Simulation summary

Within MACE-MPA-0 (machine-learned potential), Zr2GeSiO8 (I-4) is found to have an atomic volume of 10.6 Å^3/atom.

Al3InSb4 (aluminum indium antimonide) (P-43m) was studied in PET-OMAD-S (machine-learned potential), where its atomic volume equals 30.3 Å^3/atom.

VRuN (vanadium ruthenium nitride) (I-4m2) was studied in MACE-MPA-0 (machine-learned potential), where its atomic volume equals 10.8 Å^3/atom.

MgCdO2 (magnesium cadmium oxide) (P4/mmm) was studied in AM05, where its atomic volume equals 11.7 Å^3/atom.

Within GGA-PBEsol, Mn4S5O3 (Pm) (remark: not the ground state) is found to have an atomic volume of 14.1 Å^3/atom.

Within PET-MAD-S 1.6 (machine-learned potential), AuCuCd2Pb2 intermetallic (F222) is found to have an atomic volume of 22.3 Å^3/atom.

Within GGA-PBEsol, In4AlSb5 (R3m) is found to have an atomic volume of 33.5 Å^3/atom.

Within r²SCAN, ScAgGe (P-62m) is found to have an atomic volume of 18.4 Å^3/atom.

Zn2SSe (P3m1) was studied in PET-OMAD-S (machine-learned potential), where its atomic volume equals 20.8 Å^3/atom.

RuCuAl4 intermetallic (I422) was studied in DFT-LDA, where its atomic volume equals 14.7 Å^3/atom.

Bi3SbTe6 (Cm) was studied in PBE+D3(BJ), where its atomic volume equals 32.9 Å^3/atom.

Within Stillinger-Weber (force field), Cd2HgSTe2 (Imm2) is found to have an atomic volume of 30.7 Å^3/atom.

pyrite PtP2 was studied in PET-OMAD-S (machine-learned potential), where its atomic volume equals 15.4 Å^3/atom. When PtP2 (Pa-3) is measured, the volume is 15.40 Å³/atom (diffraction).

MgCdI4 (P21/m) was studied in PBE+D3(BJ), where its atomic volume equals 39.7 Å^3/atom.

Within GGA-PBE, GaInPAs (P3m1) is found to have an atomic volume of 25.1 Å^3/atom.

Within MACE-MPA-0+D3(BJ) (machine-learned potential), Ca3AsPO8 (R3m) is found to have an atomic volume of 12.2 Å^3/atom.

zinc-blende BP was studied in DFT-LDA, where its atomic volume equals 11.3 Å^3/atom. Experiment gives it a volume of 11.68 Å³/atom (diffraction).

Within GGA-PBEsol, B3InP2As2 (P1) is found to have an atomic volume of 15.4 Å^3/atom.

Within PET-OMat-S (machine-learned potential), Ba2AlSb (Amm2) is found to have an atomic volume of 38.2 Å^3/atom.

Within PBE+D3(BJ), GaS (gallium sulfide) (P-6m2) is found to have an atomic volume of 21.4 Å^3/atom. Measurements on GaS (P63/mmc) find a volume of 21.57 Å³/atom (diffraction).

Sc2AlIn3N6 (scandium aluminum indium nitride) (Cm) was studied in r²SCAN, where its atomic volume equals 14.2 Å^3/atom.

Within SevenNet-l3i5+D3(BJ) (machine-learned potential), ZrO2 (Pca21) is found to have an atomic volume of 11.6 Å^3/atom. Experiment gives it a volume of 11.28 Å³/atom (diffraction).

Within GGA-PBE, Nb2ZrHf3C3N3 (Pm) is found to have an atomic volume of 11.9 Å^3/atom.

Within PET-OMat-S (machine-learned potential), NbCo6Ge6 (niobium cobalt germanide) (P6/mmm) is found to have an atomic volume of 13.1 Å^3/atom.